HSEsol predicts that Y2SiS (space group R-3m) has a calculated bandgap of 0.00 eV.
rVV10 predicts that O1-NiO2 (space group P-3m1) has a calculated bandgap of 0.71 eV.
HSE predicts that ordered Cd0.25Mg0.75S0.5Te0.5 (space group Pm) (-1.5% biaxial strain in the (001) plane) has a calculated bandgap of 1.80 eV.
LC-ωPBE predicts that GaAlBAs3 (space group P3m1) (+3% biaxial strain in the (0001) plane, other dimensions held) has a calculated bandgap of 5.41 eV.
TPSS gives fluorite-type PtGa2 (space group Fm-3m) (+2% uniaxial strain along [001]) a calculated bandgap of 0.00 eV. As measured, unstrained PtGa2 (CaF2 type, Fm-3m) has a band gap of 0 eV (a metal, no gap).
r²SCAN+SOC predicts that ScTiV2P2 (space group I4mm) has a calculated bandgap of 0.00 eV.
vdW-DF2 predicts that CaV2O6 (space group C2/m) (+0.5% uniaxial strain along [001]) has a calculated bandgap of 2.50 eV.
evGW0@PBEsol predicts that zinc aluminum selenide (space group I-42m) has a calculated bandgap of 3.51 eV. Experiment gives ZnAl2Se4 (I-4) a band gap of 3.52 eV (13 K, optical energy gap).
HISS predicts that Ti2ZrAl6 (space group P6/mmm) has a calculated bandgap of 0.00 eV.
r²SCANh gives GaBNP (space group P3m1) (at 4 GPa) a calculated bandgap of 1.44 eV.
HSE03 gives stannite copper zinc germanium selenide (space group I-42m) a calculated bandgap of 0.64 eV. Experiment gives Cu2ZnGeSe4 (phase not stated) a band gap of 1.63 eV (direct).
HSE gives Mg3Zn3GeS8 (space group C2/m) a calculated bandgap of 1.21 eV.